Computed values

With r2SCAN, we obtain for Mg2SnPbS2Se2 (Cm, No. 8) (+2% uniaxial strain along [001]) a volume of 23.4 A^3/atom.

With MACE-MPA-0 (machine-learned potential), we obtain for stannite Ag2CdSnS4 a volume of 25.3 A^3/atom.

Calculations on Y4Au3Li (P4/mmm) with r2SCAN yield a volume of 23.8 A^3/atom.

As measured, BaSi2 (P-3m1) has a volume of 25.20 Å³/atom (diffraction). Calculations on trigonal BaSi2 with r2SCAN+D3(BJ) yield a volume of 25.1 A^3/atom.

Experiment gives TaB2 (P6/mmm) a volume of 8.90 Å³/atom (diffraction). With vdW-DF-cx, we obtain for hexagonal TaB2 a volume of 9.1 A^3/atom.

With MACE-MPA-0 (machine-learned potential), we obtain for MgYIr2Ga2 (P-3m1, No. 164) (-2% biaxial strain in the (0001) plane) a volume of 17.6 A^3/atom.

With r2SCAN, we obtain for GeSnO4 (P2/c, No. 13) a volume of 10.5 A^3/atom.

With LDA, we obtain for Ni3Al (Fm-3m, No. 225) a volume of 10.6 A^3/atom.

With r2SCAN+SOC, we obtain for ZnHgS2 (P3m1) a volume of 22.5 A^3/atom.

Calculations on Ta2Cu (P21/m) with MACE-MPA-0 (machine-learned potential) yield a volume of 16.2 A^3/atom.

Calculations on Ge2Sn5Si (Cmm2, No. 35) with MACE-MPA-0 (machine-learned potential) yield a volume of 32.1 A^3/atom.

With vdW-DF-cx, we obtain for stannite Cu2ZnGeS4 (I-42m, No. 121) a volume of 18.9 A^3/atom.

Experimentally, Ti2Sn (P63/mmc) has a volume of 17.81 Å³/atom (diffraction). With LDA, we obtain for Ti2Sn (P-62m) a volume of 17.7 A^3/atom.

In experiments on Sc2RuIn (P4/mmm) at ambient pressure, the volume is 19.23 Å³/atom (293 K, diffraction). Calculations on Sc2RuIn (P4/mmm, No. 123) (at 4.5 GPa) with r2SCAN yield a volume of 18.6 A^3/atom.

With HSE06, we obtain for NbCo (P2/m, No. 10) a volume of 13.7 A^3/atom.

Measurements on Zn2GeO4 (R-3) find a volume of 13.41 Å³/atom (diffraction). Calculations on Zn2GeO4 (Imma, No. 74) with HISS yield a volume of 10.3 A^3/atom.

With HSE06, we obtain for Pd3Ag (Pm-3m, No. 221) (-1.5% biaxial strain in the (001) plane) a volume of 15.4 A^3/atom.

Calculations on Ti4Pt4SnSi3 (I-42m, No. 121) with PBEsol yield a volume of 17.3 A^3/atom.

Calculations on Ti3HfAl2C2 (P3m1, No. 156) with HSE06 yield a volume of 14.4 A^3/atom.

When BiTaO4 (Pnna) is measured, the volume is 13.72 Å³/atom (diffraction). Calculations on BiTaO4 (Cmc21) with PBEsol yield a volume of 13.8 A^3/atom.

Calculations on RbAu3Si (R3m) (+0.5% biaxial strain in the (11-20) plane) with N12 yield a volume of 23.1 A^3/atom.

With r2SCAN, we obtain for AgLi4NBr2 (R-3m) a volume of 16.3 A^3/atom.

With AM05, we obtain for VCuPd2 (I-4m2) a volume of 13.3 A^3/atom.

Calculations on RbInC2O6 (R-3, No. 148) with SevenNet-0 (machine-learned potential) yield a volume of 14.9 A^3/atom.